Calculated properties

In experiments on unstrained RbCrS2O8 (P-3), the saturation moment per atom is 0.25 μB (powder, 1.8 K, magnetisation against field). According to Hartree-Fock, RbCrS2O8 [P-3] (+3.6% shear strain between [0001] and [1-100]) has a total magnetic moment per atom of 0.25 Bohr magnetons per atom.
At the MVS level, Cs2InCrCl6 [Fm-3m] (remark: not the ground state) shows a total magnetic moment per atom of 0.30 Bohr magnetons per atom.
According to PBEsol+SOC, LaCoSn [P4/nmm, tetragonal] has a total magnetic moment per atom of 0.20 Bohr magnetons per atom.
According to HSE06, CsTlVF2Br4 [I-4m2, tetragonal] has a total magnetic moment per atom of 0.11 Bohr magnetons per atom.
According to r²SCAN, Cs2NiRhS4 [P2/c, monoclinic] has a total magnetic moment per atom of 0.12 Bohr magnetons per atom.
At the r²SCAN level, TaCo4Au [F-43m, cubic] (FM ordering) (remark: doubtful) shows a total magnetic moment per atom of 0.99 Bohr magnetons per atom.
At the r²SCAN level, Ta3Nb2CrC6 [P3m1, trigonal] shows a total magnetic moment per atom of 0.19 Bohr magnetons per atom.
At the WC level, L12 Fe3Ga [Pm-3m, cubic] shows a total magnetic moment per atom of 1.69 Bohr magnetons per atom.